With optB88-vdW, we obtain for RbGeSbBr6 (space group P312) (remark: doubtful: it relaxed to a cell whose proportions differ from the given one's by over 8%; without LO-TO splitting) a highest phonon wavenumber at q = 0 (without LO–TO splitting) of 180 cm⁻¹.
With DFT-r2SCAN, we obtain for Ag2CuSiSSe3 (space group Cm) (at the lattice parameters of Ag2CdSiSSe3) (remark: without LO-TO splitting) a highest phonon wavenumber at q = 0 (without LO–TO splitting) of 424 cm⁻¹.
With N12, we obtain for CdSnS2 (space group C2/m) (remark: without LO-TO splitting) a highest phonon wavenumber at q = 0 (without LO–TO splitting) of 241 cm⁻¹.
Calculations on HfZr2MoN4 (space group P2/m) with PET-OMat-S (machine-learned potential) (remark: without LO-TO splitting) yield a highest phonon wavenumber at q = 0 (without LO–TO splitting) of 530 cm⁻¹.
With PET-OMAD-S (machine-learned potential), we obtain for Zn3BiI3 (space group Pm) (remark: without LO-TO splitting) a highest phonon wavenumber at q = 0 (without LO–TO splitting) of 208 cm⁻¹.
Calculations on Cd2Ag3 (space group Immm) with DFT-PBEsol (remark: without LO-TO splitting) yield a highest phonon wavenumber at q = 0 (without LO–TO splitting) of 151 cm⁻¹.
With r²SCAN+D3(BJ), we obtain for silicon monotelluride (space group Cmc21) ((010)-plane biaxial strain: -1%) (remark: without LO-TO splitting) a highest phonon wavenumber at q = 0 (without LO–TO splitting) of 517 cm⁻¹.
Calculations on LiAgGa2Te4 (space group I-4) with DFT-PBEsol (remark: without LO-TO splitting) yield a highest phonon wavenumber at q = 0 (without LO–TO splitting) of 328 cm⁻¹.
When Na2SO4 (thenardite, Fddd) is measured, the highest zone-centre phonon is 1154 cm⁻¹ (Raman spectroscopy). Calculations on sodium sulfate (space group I-42m) with DFT-r2SCAN (remark: without LO-TO splitting) yield a highest phonon wavenumber at q = 0 (without LO–TO splitting) of 1114 cm⁻¹.
With DFT-PBEsol, we obtain for V3Pd (space group Cmmm) (remark: without LO-TO splitting) a highest phonon wavenumber at q = 0 (without LO–TO splitting) of 276 cm⁻¹.
With DFT-HSE06, we obtain for RaCd2Sb2 (space group P-3m1) (at a pressure of 6 GPa) (remark: without LO-TO splitting) a highest phonon wavenumber at q = 0 (without LO–TO splitting) of 162 cm⁻¹.
With PET-MAD-S 1.6 (machine-learned potential), we obtain for Ga3N2As (space group P3m1) ((10-10)-plane biaxial strain: -1%) (remark: without LO-TO splitting) a highest phonon wavenumber at q = 0 (without LO–TO splitting) of 681 cm⁻¹.